Computed values

DFT (r2SCAN) run on KCuMoS4 (I-4) finished: density = 3.10 g/cm³, cohesive energy = 4.01 eV/atom
DFT (PBE) run on cubic perovskite PrAlO3, spin polarisation off finished: volume = 10.9 Å³/atom; vs observed: PrAlO3 (R-3c): volume = 10.78 Å³/atom (diffraction)